rhombohedral Ba<sub>3</sub>Be<sub>3</sub>As<sub>2</sub>PH<sub>3</sub> (R3, rhombohedral), ε<sub>biax</sub> = +1.6% in the (10-10) plane | HSE06 | volume 18.3 Å^3/atom
rhombohedral MgAl<sub>2</sub>HfO<sub>6</sub> (R3, rhombohedral) | MACE-MPA-0 (machine-learned potential) | volume 10.0 Å^3/atom
tetragonal Pu<sub>4</sub>LuCo<sub>3</sub> (I4/mcm, tetragonal) | r2SCAN (remark: doubtful) | single-crystal elastic constant C13 31.76 GPa | single-crystal elastic constant C33 104.9 GPa | single-crystal elastic constant C44 18.08 GPa | highest spin magnetic moment among all atomic sites 4.923 Bohr magnetons | ν<sub>VRH</sub> 0.369 | v<sub>L</sub> (polycrystal) 2.555 km/s
orthorhombic LaFeSe<sub>3</sub> (Pnma, orthorhombic), without spin polarization | r2SCAN | volume 21.7 Å^3/atom
tetragonal BaIrPb (P4/nmm, tetragonal), under 8 GPa | r²SCAN+SOC | density of states within about 0.2 eV of the Fermi energy 0.681 states/eV per atom
rhombohedral In<sub>4</sub>C<sub>3</sub> (R-3m, rhombohedral), +3% uniaxial strain parallel to [11-20] | r2SCAN | c lattice constant 29.16 Å | theoretical density 6.830 g/cm³ | average nearest-neighbour interatomic distance 2.237 Å | minimum first-shell coordination distance d<sub>min</sub> of C 2.204 Å | longest C bond length in the first coordination shell 2.496 Å | average transverse strain -0.871 %
tetragonal CoPt<sub>5</sub>Zn<sub>4</sub> (P4/mmm, tetragonal), ε<sub>biax</sub> = +0.5% in the (001) plane | r2SCAN | density of states within about 0.2 eV of the Fermi energy 0.322 states/eV per atom | degree of spin polarisation around E<sub>F</sub> -30.77 % | highest spin magnetic moment among all atomic sites 2.245 Bohr magnetons | strain energy per atom 0.534 meV atom⁻¹ | average in-plane normal stress (+ tensile, − compressive) 1.207 GPa
Hf<sub>2</sub>AlC MAX phase | PBEsol | ΔE<sub>f</sub> -0.73 eV/atom
monoclinic Co<sub>5</sub>Ru<sub>2</sub> (C2/m, monoclinic) | SevenNet-0 (machine-learned potential) | lowest ω<sub>opt</sub>(Γ) (< 0 if imaginary) 88.47 cm-1
tetragonal W<sub>4</sub>MoGe<sub>3</sub> (I4/mcm, tetragonal) | PET-MAD-S 1.6 (machine-learned potential) | compression modulus 219 GPa
MgCo2Sn (P4/mmm) | r2SCAN | density of states within about 0.2 eV of the Fermi energy 0.508 states/eV per atom | ⟨v<sub>F</sub>⟩ 2.285 10⁵ m/s | Voigt–Reuss–Hill shear modulus 79.58 GPa | Young's modulus E in the Hill approximation 201.8 GPa | single-crystal elastic constant C11 259.4 GPa | single-crystal elastic constant C12 58.57 GPa
orthorhombic Cu2GeSe3 (Imm2), +2.25% uniaxial strain along [010] | r2SCAN | volume 21.8 Å^3/atom; vs measured: unstrained Cu2GeSe3 (Cc): volume 21.48 Å³/atom (293 K, diffraction)
rhombohedral Mg<sub>3</sub>Cd<sub>4</sub>Se<sub>7</sub> (R3m, rhombohedral), cell parameters taken from Mg<sub>3</sub>Zn<sub>4</sub>Se<sub>7</sub> | HSE06 | calculated electronic band gap 2.15 eV
tetragonal UNCl (uranium nitride chloride) (P4/nmm, tetragonal), uniaxial ε_[001] = +3%, ε<sub>⊥</sub> = 0 | PBEsol | highest spin magnetic moment among all atomic sites 1.552 Bohr magnetons | strain energy per atom 2.183 meV atom⁻¹ | longitudinal stress in uniaxial tension (+) or compression (−) 1.313 GPa
tetragonal Pt<sub>4</sub>Cu<sub>3</sub>Al (I4/mmm, tetragonal) | PBEsol | density of states within about 0.2 eV of the Fermi energy 0.392 states/eV per atom
TaCr2B4 (Immm) | SCAN | density of states within about 0.2 eV of the Fermi energy 0.641 states/eV per atom